Simulation summary

EV93 run on RaCr2Bi2 (I4/mmm), +1% (110) biaxial strain finished: calculated band gap Eg = 0.00 eV
PBEsol run on Ta2NbMo3 (R-3m) finished: bulk modulus = 235 GPa
r2SCAN+rVV10 run on ordered WSe1.5Te0.5 (R3m) finished: elastic constant C13 = 13.24 GPa, elastic constant C33 = 43.48 GPa, elastic constant C44 = 14.87 GPa, Poisson's ratio (Voigt–Reuss–Hill average) = 0.212
SevenNet-0 (machine-learned potential) run on RbNaIrF6 (P312) finished: bulk modulus = 21 GPa
r2SCAN run on SbIn3O6 (P21/m) finished: electron effective mass = 0.46 m₀
r2SCAN+D4 run on In3B5N5P3 (P3m1) finished: electronic density of states near the Fermi level (within about 0.4 eV) = 0.303 states/eV per atom
PET-OMat-S (machine-learned potential) run on YSc3Sb3Te (Imma) finished: formation energy from the elements = -1.04 eV/atom
WC run on ordered GaP0.25As0.75 (Amm2) finished: bulk modulus = 75 GPa
PBEsol run on Ba2SiOSe3 (P21/m) (remark: doubtful) finished: harmonic mean of the directional hole effective masses = 0.506 m₀
GFN1-xTB (tight binding) run on ordered GaSb0.25As0.75 (P63mc), using the Ga4SbP3 cell parameters finished: shear modulus (VRH average) = 27.03 GPa, modulus of elasticity (Hill average) = 72.43 GPa, elastic constant C11 = 115.0 GPa, elastic constant C12 = 60.68 GPa, elastic constant C13 = 46.15 GPa, elastic constant C33 = 141.6 GPa
MACE-MPA-0 (machine-learned potential) run on ordered Hf0.5Zr0.5Fe2 (P-3m1) finished: elastic constant C44 = 52.22 GPa, Poisson's ratio (Voigt–Reuss–Hill average) = 0.334, longitudinal sound velocity vl (polycrystalline) = 4.992 km/s, polycrystalline transverse sound velocity = 2.490 km/s, Debye characteristic temperature from elastic data = 341.3 K
SOGGA11 run on tetragonal CaTiO3 (I4/mcm) finished: atomic volume = 11.6 Å³ per atom; vs observed: volume = 11.76 Å³/atom (298 K, diffraction)